Calculated properties

carbon dioxide [P4₂/mnm, No. 136], started as P42/mnm
functional: HSE06+D3
remark: doubtful: two programs disagree under rVV10
volume: 15.2 Å³ per atom
measured: CO2 (Pa-3): volume 14.82 Å³/atom (150 K, diffraction)

MoTi₃NiSi₇ (molybdenum titanium nickel silicide) [Pmm2, No. 25]
functional: optPBE-vdW
volume: 15.6 Å³ per atom

TiBr₂Cl [Amm2, No. 38]
functional: HSE06+D3
volume: 28.4 Å³ per atom

Ir2Mo2Si3Ge [P4mm]
functional: BEEF-vdW
volume: 14.1 Å³ per atom

YMn₂C₂ (yttrium manganese carbide) [I4/mmm, No. 139]
functional: PBEsol
volume: 11.4 Å³ per atom

CAl4Cl6O [R3m]
functional: rev-vdW-DF2
volume: 25.8 Å³ per atom

C₆FI₂N₃O₆ [C2, No. 5], +2% uniaxial strain along [001]
functional: HSE06+D3
volume: 17.1 Å³ per atom

gamma-selenium dioxide, -2% biaxial strain in the (001) plane
functional: PET-OMat-S+D3(BJ) (machine-learned potential)
volume: 14.4 Å³ per atom
measured: unstrained SeO2 (P42/mbc): volume 14.58 Å³/atom (139 K, diffraction)

MgZn2O3 [I-4m2]
functional: r²SCAN
volume: 11.8 Å³ per atom

TiNb₆C₂N₅ [Imm2, No. 44]
functional: SevenNet-0 (machine-learned potential)
volume: 11.0 Å³ per atom

γ-glycine (C₂H₅NO₂), at 2 GPa
functional: HSE06+D3
volume: 7.2 Å³ per atom
measured: C2H5NO2 (P31) at ambient pressure: volume 7.71 Å³/atom (100 K, diffraction)

In₃Al₂N₄Sb [R3m, No. 160], at 4.5 GPa
functional: PBEsol
volume: 15.8 Å³ per atom

wurtzite cadmium sulfide [P6₃mc, No. 186], -1% biaxial strain in the (10-10) plane
functional: Stillinger-Weber (force field)
volume: 24.5 Å³ per atom
measured: unstrained CdS (P63mc): volume 25.12 Å³/atom (diffraction)

MgHgZnS₃ (magnesium mercury zinc sulfide) [Imm2, No. 44]
functional: SevenNet-l3i5+D3(BJ) (machine-learned potential)
volume: 22.4 Å³ per atom

wurtzite germanium carbide
functional: GFN1-xTB (tight binding)
volume: 12.4 Å³ per atom

Li₄CuBr₅ (lithium copper bromide) [R3m, No. 160], -1% uniaxial strain along [11-20]
functional: HSE06
volume: 24.6 Å³ per atom

chalcopyrite silver gallium telluride
functional: MACE-MPA-0 (machine-learned potential)
volume: 31.8 Å³ per atom
measured: volume 29.51 Å³/atom (diffraction)

TiPdAu [I4mm], -1% uniaxial strain along [110]
functional: SOGGA
volume: 15.4 Å³ per atom

MoBO₄ [I4̄, No. 82]
functional: PBEsol
volume: 14.4 Å³ per atom

Ta2IrNi8 [C2/m]
functional: PET-OMat-S (machine-learned potential)
volume: 12.3 Å³ per atom

gamma′-trinickel aluminide, +1% biaxial strain in the (001) plane
functional: PBEsol
volume: 11.0 Å³ per atom

C₈H₁₂N₄ [P1̄, No. 2], -1.2% uniaxial strain along [001]
functional: PET-OMat-S+D3(BJ) (machine-learned potential)
volume: 9.3 Å³ per atom
measured: unstrained C8H12N4 (P-1): volume 9.86 Å³/atom (183 K, diffraction)

Ni2In [Cmcm], +3% uniaxial strain along [100]
functional: PBEsol
volume: 13.4 Å³ per atom
measured: unstrained Ni2In (P63/mmc): volume 13.56 Å³/atom (diffraction)

silver carbonate [P2₁/m, No. 11]
functional: r²SCAN
volume: 12.5 Å³ per atom
measured: volume 12.57 Å³/atom (diffraction)

L12 Pt₃Ag [Pm3̄m, No. 221], +1% uniaxial strain along [110]
functional: PET-OMAD-S (machine-learned potential)
volume: 15.3 Å³ per atom
measured: unstrained Pt3Ag (Pm-3m): volume 14.83 Å³/atom (diffraction)

Ru₆PtNi₂ intermetallic [P3̄m1, No. 164]
functional: HISS
volume: 12.9 Å³ per atom

Ti₄RuFe₃ intermetallic [I4/mmm, No. 139], I4/mmm order with 42% unlike pairs
functional: PET-OMat-S (machine-learned potential)
volume: 13.4 Å³ per atom

iron antimonate [I4₁md, No. 109]
functional: PBEsol
volume: 11.0 Å³ per atom

V₄TiSSe₉ [P3m1, No. 156]
functional: r²SCAN+rVV10
remark: doubtful
volume: 20.5 Å³ per atom

Mo₂IrCo₅ intermetallic [Amm2, No. 38]
functional: PBEsol
volume: 11.7 Å³ per atom

Ag2GeS3 [Cmc21]
functional: r²SCAN
volume: 22.3 Å³ per atom
measured: volume 22.06 Å³/atom (diffraction)

YbPd₂Pt intermetallic [P4/mmm, No. 123], -1.6% biaxial strain in the (001) plane
functional: SCAN+rVV10
volume: 15.6 Å³ per atom